DFT results

BeCdSeTe [Pmm2, No. 25] by PET-OMAD-S (machine-learned potential) (remark: without LO-TO splitting) => highest phonon wavenumber at q = 0 (without LO–TO splitting) 467 cm-1
211 MAX phase Ti2AlC by r2SCAN => bulk resistivity at room temperature 11.1 uOhm cm; vs experiment: resistivity = 39 μΩ cm (300 K)
D022 TiAl3 [I4/mmm, No. 139], at 3 GPa by PBEsol (remark: without LO-TO splitting) => highest phonon wavenumber at q = 0 (without LO–TO splitting) 363 cm-1
hcp Ti, at 6 GPa by RPBE => basal-plane resistivity scaling figure of merit (ρ0λ) 12.51 10⁻¹⁶ Ω m², ρλ along the c-axis 9.778 10⁻¹⁶ Ω m²
BAl2As3 [I-4m2, No. 119] by PBEsol (remark: without LO-TO splitting) => highest phonon wavenumber at q = 0 (without LO–TO splitting) 581 cm-1
CaCAs2 [R-3m, No. 166] by LDA (remark: without LO-TO splitting) => highest phonon wavenumber at q = 0 (without LO–TO splitting) 1107 cm-1
famatinite (Cu3SbS4) by PET-MAD-S 1.6 (machine-learned potential) => atomic volume 19.4 A^3/atom; vs experiment: volume = 19.49 Å³/atom (diffraction)
ordered PbS0.5Se0.5 [P3m1, No. 156] by r2SCAN => formation energy per atom -0.62 eV/atom